## Co9 Mo1 V2 in R3m, no. 160
PBE results
V/N: 11.0 Å^3/atom

## Al1 K1 Te2 in I4/mcm, no. 140, -1% isotropic strain within the (001) plane
PBEsol results
V/N: 30.7 Å^3/atom

## Mo, at p = 20 GPa
MEAM (force field) results
V/N: 14.6 Å^3/atom
experiment: Mo (Im-3m) at ambient pressure: volume = 15.57 Å³/atom (diffraction)

## Pd in Fm-3m
PBE results
V/N: 15.3 Å^3/atom
experiment: volume = 14.75 Å³/atom (diffraction)

## O2 Pb1 Sn1 in P4mm, no. 99, +2.4% isotropic strain within the (001) plane
r2SCAN+rVV10 results
V/N: 18.5 Å^3/atom

## C1 Mg2 Na2 O1 in R3m, no. 160
PBEsol results
V/N: 15.4 Å^3/atom

## SrFeTaO5 in C2/c
PBE+U results
V/N: 14.4 Å^3/atom

## LaSVO6 in C2/c
PBE+U results
V/N: 12.2 Å^3/atom